DFT results

Q: What does PET-OMat-S (machine-learned potential) give for Al3SbAs2 in Imm2?
A: The atomic volume is 25.6 A^3/atom.

Task: estimate the DFT-PBE result for MnFe3P2 in Pm.
Answer: maximum site-projected spin moment 2.850 μB

Q: What does DFT-PBE give for TaWS4 in P-6m2 (+2% biaxial strain in the (0001) plane)?
A: The DOS near EF (about ±0.2 eV) is 0.399 states/eV per atom.

Q: What does DFT-r2SCAN give for HfMoN2 in P-6m2?
A: The E_f is -0.95 eV per atom.

Q: What does DFT-PBEsol give for lanthanum orthoniobate (LaNbO4) in P-4m2 (at p = 12 GPa)?
A: The atomic volume is 11.6 A^3/atom.
Measurements on LaNbO4 (C2/c) at ambient pressure find a volume of 13.95 Å³/atom (diffraction).

Q: What does SevenNet-l3i5 (machine-learned potential) give for CuGeAlAs2 in Pmmm (remark: without LO-TO splitting)?
A: The top zone-centre optical mode is 267 cm⁻¹.

Q: What does DFT-PBEsol give for Cr2ZrTiN4 in Pmm2 (+1.5% uniaxial strain along [010])?
A: The lattice constant a is 3.042 angstrom, the unit-cell parameter b is 4.336 angstrom, the unit-cell edge length c is 5.857 angstrom, the mass density is 6.429 g/cm³, the avg. NN distance rNN is 2.071 angstrom and the smallest first-neighbour distance of nitrogen is 2.026 angstrom.

Q: What does DFT-r2SCAN give for Li2CrO3 in C2/c?
A: The net magnetization is 0.33 Bohr magnetons per atom.

Task: estimate the TPSS result for SnPbSi2O8 in Pm.
Answer: theoretical direct band gap 0.960 eV

Q: What does DFT-r2SCAN give for InAuNiSn in P3m1?
A: The atomic volume is 19.6 A^3/atom.

Q: What does SevenNet-l3i5 (machine-learned potential) give for BaMn2Bi2 in I4/mmm?
A: The atomic volume is 29.4 A^3/atom.

Task: estimate the DFT-PBEsol result for Sr2TiSnO6 in Fm-3m ((001) biaxial strain, ε = +2%) (remark: doubtful).
Answer: hole effective mass (harmonic mean over directions) 1.118 m_0

Q: What does DFT-PBE give for ordered W0.5Mo0.5Se2 in Pmmn ((010) biaxial strain, ε∥ = +1%, ε⊥ = 0)?
A: The theoretical direct band gap is 1.140 eV.
Measurements on unstrained W0.5Mo0.5Se2 (alloy, P63/mmc) find a smallest direct gap of 1.56 eV (optical absorption at room temperature).

Q: What does DFT (LDA) give for Sr2TiVO6 in P4/mmm?
A: The net magnetization is 0.05 Bohr magnetons per atom.

Q: What does DFT (LDA) give for KBiO2 in P4mm?
A: The E_f is -1.44 eV per atom.

Q: What does HSE06@PBE give for Sr3CaPtO6 in R-3c?
A: The theoretical E_gap is 3.99 eV.

Q: What does DFT-PBE give for ordered Sc0.8In0.2N in R-3m ((0001) biaxial strain, ε = -1.6%)?
A: The lattice constant a is 3.179 angstrom, the unit-cell edge length c is 39.57 angstrom, the mass density is 5.245 g/cm³, the avg. NN distance rNN is 2.249 angstrom, the smallest first-neighbour distance of indium is 2.311 angstrom and the longest In–neighbour distance in the first coordination sphere is 2.311 angstrom.

Q: What does BLYP give for rock-salt InN in Fm-3m (on the lattice of ZrN)?
A: The polycrystalline longitudinal sound velocity is 6.342 km/s, the speed of sound (shear waves, polycrystal) is 3.582 km/s and the elastic Debye temperature θD is 509.6 K.
As measured, unstrained InN (P63mc) has a Debye temperature of 660 K (calorimetric, fit over narrow temperature range, heat capacity Debye fit).

Task: estimate the MACE-MPA-0 (machine-learned potential) result for Ba3GeSe4 in Pm-3m.
Answer: polycrystalline shear modulus in the Voigt-Reuss-Hill approximation 22.45 GPa, VRH-averaged elastic modulus E 57.42 GPa, elastic stiffness c11 96.21 GPa, elastic stiffness c12 16.75 GPa and elastic stiffness c44 15.03 GPa

Q: What does MACE-MPA-0 (machine-learned potential) give for Cd2HgSeTe2 in I-4m2?
A: The atomic volume is 34.6 A^3/atom.

Q: What does mBJ give for Al2B2N3As in Pmm2?
A: The hole effective mass (harmonic mean over directions) is 1.759 m_0.

Q: What does PET-OMat-S (machine-learned potential) give for Ga2AlAs3 in Imm2?
A: The lowest optical phonon frequency at Γ (imaginary shown as negative) is 75.67 cm⁻¹.

Task: estimate the DFT-PBEsol result for tin(II) sulfide (SnS) in Pnma ((100) biaxial strain, ε = +1.5%).
Answer: atomic volume 23.9 A^3/atom
Experiment gives unstrained SnS (Pnma) a volume of 24.19 Å³/atom (diffraction).

Q: What does GFN1-xTB (tight binding) give for GeSi2N4 in P21/m (+1.6% biaxial strain in the (001) plane)?
A: The theoretical E_gap is 3.51 eV.

Task: estimate the DFT-PBE result for NaCeO2 in I4_1/amd.
Answer: atomic volume 15.9 A^3/atom

Task: estimate the HSE06@PBE result for KAgPdBr4 in Pmmm.
Answer: theoretical direct band gap 2.289 eV

Task: estimate the DFT (LDA) result for NbSSe in P-6m2.
Answer: DOS near EF (about ±0.2 eV) 0.892 states/eV per atom

Q: What does DFT-r2SCAN give for hexagonal-diamond germanium in P6_3/mmc (+1.6% uniaxial strain parallel to [11-20])?
A: The atomic volume is 23.1 A^3/atom.
As measured, unstrained Ge (Fd-3m) has a volume of 22.64 Å³/atom (298 K, diffraction).

Q: What does SevenNet-l3i5 (machine-learned potential) give for Al3As2PO12 in C2?
A: The atomic volume is 14.3 A^3/atom.

Q: What does PET-OMat-S (machine-learned potential) give for Co2NiAg in I4/mmm?
A: The E_f is 0.32 eV per atom.

Task: estimate the DFT-r2SCAN result for ordered In0.5Al0.5P0.5Sb0.5 in P-4m2.
Answer: mass density 4.479 g/cm³, avg. NN distance rNN 2.550 angstrom, lattice constant a 4.251 angstrom, unit-cell edge length c 12.09 angstrom and avg. NN distance at the P site (4 neighbors) 2.521 angstrom

Q: What does DFT-r2SCAN give for Heusler MnCo2Si in Fm-3m?
A: The DOS near EF (about ±0.2 eV) is 0.282 states/eV per atom, the mean Fermi velocity ⟨vF⟩ is 5.630 10⁵ m/s, the spin polarization ratio near the Fermi energy is 99.27 %, the polycrystalline shear modulus in the Voigt-Reuss-Hill approximation is 128.0 GPa, the VRH-averaged elastic modulus E is 325.7 GPa and the elastic stiffness c11 is 352.6 GPa.